AuBr (space group No. 138), uniaxial strain ε = -1% along [100]
functional: DFT (LDA)
atomic volume: 25.1 Å^3/atom
observed: unstrained AuBr (P42/ncm): volume 28.02 Å³/atom (diffraction)

SnSiO3 (space group R32)
functional: SevenNet-0 (machine-learned potential)
atomic volume: 11.0 Å^3/atom

rutile-type SiO2, 8 GPa
functional: BLYP+D3
C13: 186.3 GPa
C33: 716.3 GPa
C44: 245.2 GPa
observed: SiO2 (P42/mnm) at ambient pressure: C33 762 GPa (single crystal, Brillouin scattering); SiO2 (stishovite (rutile structure), P42/mnm) at ambient pressure: C13 203 GPa (298 K), C44 252 GPa (298 K)

LaScO3 (space group No. 156), in the LaYO3 lattice
functional: GW (G0W0@PBE)
computed minimum vertical band gap: 5.369 eV
observed: unstrained LaScO3 (Pnma): band gap 6.0 eV (onset of optical conductivity)

LaPd2Ge2 (space group No. 139)
functional: r2SCAN+rVV10
electronic density of states near the Fermi level (within about 0.2 eV): 0.507 states/eV per atom

ordered NaGaS0.25Se1.75 (space group No. 156)
functional: DFT (LDA)
remark: doubtful: it includes the strain energy of another functional's geometry
formation energy: -0.19 eV atom⁻¹

Ga6AlP2As5 (space group No. 8), uniaxial strain ε = -0.5% along [100]
functional: SevenNet-l3i5 (machine-learned potential)
E_strained − E_unstrained: 0.119 meV per atom
σ_uniaxial (tensile > 0): -0.328 GPa

GeHfCSn (space group No. 160), 3 GPa
functional: DFT (PBE)
electronic density of states near the Fermi level (within about 0.2 eV): 0.396 states/eV per atom
average Fermi velocity: 7.275 10⁵ m/s

Gd4AgCoO8 (space group No. 65)
functional: PBE+U
magnetic moment per atom: 2.14 Bohr magnetons per atom

TiNbCo4 (space group No. 166)
functional: DFT (r2SCAN)
remark: doubtful: the cells may be in different spin or electronic states, so their differences needn't come from the stated change
lattice parameter a: 4.686 Å

layered LiCoO2 (space group No. 166)
functional: DFT (PBEsol)
remark: doubtful
average high-frequency dielectric constant: 8.864
orientationally averaged refractive index in the long-wavelength limit: 2.977

HfSnS4 (space group No. 11)
functional: PET-OMat-S (machine-learned potential)
atomic volume: 21.5 Å^3/atom

MgFeO3 (space group R-3), -2% biaxial strain in the (0001) plane
functional: DFT (PBE)
spin polarization P close to the Fermi level: -100 %
largest local magnetic moment (spin contribution): 1.597 μB
E_strained − E_unstrained: 8.440 meV per atom
mean in-plane normal stress in the tension-positive convention: -7.176 GPa

GaAlO3 (space group No. 62)
functional: DFT (PBEsol)
formation energy: -2.47 eV atom⁻¹

ordered HfS0.5SeTe0.5 (space group No. 8)
functional: PBE+D3(BJ)
lattice parameter a: 14.11 Å
cell parameter along the b axis: 3.721 Å
c lattice constant: 6.454 Å
ρ_calc: 7.427 g cm⁻³
mean nearest-neighbour distance: 2.637 Å
β angle of the conventional unit cell: 117.1 deg

ordered Zr0.5Ti0.5Si (space group No. 59)
functional: DFT (PBE)
electronic density of states near the Fermi level (within about 0.2 eV): 0.407 states/eV per atom